cubic Ni3La4 [I-43d, No. 220] by DFT (PBEsol) -> enthalpy of formation -0.21 eV atom⁻¹
SrCaSi2N4 [P2221] by DFT (r2SCAN) -> enthalpy of formation -1.37 eV atom⁻¹
Na2Li3AuS3 [C2/m] by DFT (r2SCAN) -> enthalpy of formation -1.20 eV atom⁻¹
orthorhombic InNi2La2 [Pbam, No. 55] by DFT (r2SCAN) -> enthalpy of formation -0.45 eV atom⁻¹
orthorhombic PdCa3 [Pnma, No. 62] by DFT (r2SCAN) -> enthalpy of formation -0.42 eV atom⁻¹
Ag3CuS2 [C2/m] by r²SCANh -> enthalpy of formation -0.19 eV atom⁻¹
PdGeF8 [C2/c] by DFT (r2SCAN) -> enthalpy of formation -1.94 eV atom⁻¹
cubic ULuBa2O6 [Fm-3m, No. 225] by DFT (r2SCAN) -> enthalpy of formation -3.56 eV atom⁻¹
rhombohedral V4Ba3Tl4O15 [R-3m, No. 166] by r²SCAN+U -> enthalpy of formation -2.43 eV atom⁻¹
rhombohedral Au3Cs2P2H [R-3m, No. 166] by r²SCAN+rVV10 -> enthalpy of formation -0.44 eV atom⁻¹
trigonal ScNiAsO6 [P312, No. 149] by r²SCAN+U -> enthalpy of formation -1.93 eV atom⁻¹
tetragonal CuLiO [I4/mmm, No. 139] by DFT (PBE) -> enthalpy of formation -1.20 eV atom⁻¹; vs lab value: formation enthalpy -391.1 kJ/mol (powder, 298 K, HCl solution calorimetry at room temperature)
CuMg(OH)2F2 [Fdd2] by r²SCAN+rVV10 -> enthalpy of formation -2.00 eV atom⁻¹
tetragonal CuNi2Li3Si2 [P-4m2, No. 115] by DFT (r2SCAN) -> enthalpy of formation -0.33 eV atom⁻¹
tetragonal PtRhLaGeSi [P4/nmm, No. 129] by DFT (r2SCAN) -> enthalpy of formation -1.02 eV atom⁻¹
SrPdPF [P4/nmm] by DFT (PBE) -> enthalpy of formation -1.94 eV atom⁻¹
monoclinic V3CrSe4 [P2/m, No. 10] by DFT (r2SCAN) -> enthalpy of formation -0.95 eV atom⁻¹
tetragonal AlCs2F5 [P4/mmm, No. 123] by DFT (r2SCAN) -> enthalpy of formation -3.51 eV atom⁻¹
orthorhombic FeMnKS3 [C2221, No. 20] by DFT (r2SCAN) -> enthalpy of formation -0.81 eV atom⁻¹
orthorhombic VO2F [Cmcm, No. 63] by DFT (r2SCAN) -> enthalpy of formation -2.60 eV atom⁻¹
triclinic Mn5Cl12 [P-1, No. 2] by r²SCAN+U -> enthalpy of formation -1.41 eV atom⁻¹
monoclinic YLuCl6 [C2, No. 5] by DFT (PBE) -> enthalpy of formation -2.32 eV atom⁻¹
monoclinic Ir3TeBr7 [Cm, No. 8] by r²SCAN+rVV10 -> enthalpy of formation -0.35 eV atom⁻¹
ScIr4Ga3 [Im-3m] by DFT (r2SCAN) -> enthalpy of formation -0.65 eV atom⁻¹
cubic YCsF3 [Pm-3m, No. 221], non-spin-polarized by DFT (r2SCAN) -> enthalpy of formation -3.24 eV atom⁻¹
orthorhombic Hf3Ge2B4 [Cmmm, No. 65], non-spin-polarized by DFT (PBE) -> enthalpy of formation -0.62 eV atom⁻¹
TlCuHg2Te4 [I-4] by DFT (r2SCAN) -> enthalpy of formation -0.19 eV atom⁻¹
hexagonal Bi2PbTi3 [P-6m2, No. 187] by DFT (r2SCAN) -> enthalpy of formation -0.21 eV atom⁻¹
KNbO3 [P4mm] by r²SCAN+rVV10 -> enthalpy of formation -2.83 eV atom⁻¹; vs lab value: KNbO3 (orthorhombic perovskite, Amm2): formation enthalpy -1336 kJ/mol (powder, 298 K, oxide melt solution calorimetry with thermochemical cycle)
orthorhombic HgAg2Br4 [Cmmm, No. 65] by r²SCAN+rVV10 -> enthalpy of formation -0.47 eV atom⁻¹
marcasite LiO2 by r²SCANh -> enthalpy of formation -0.97 eV atom⁻¹
hexagonal InPdLa [P-62m, No. 189] by DFT (PBE) -> enthalpy of formation -0.81 eV atom⁻¹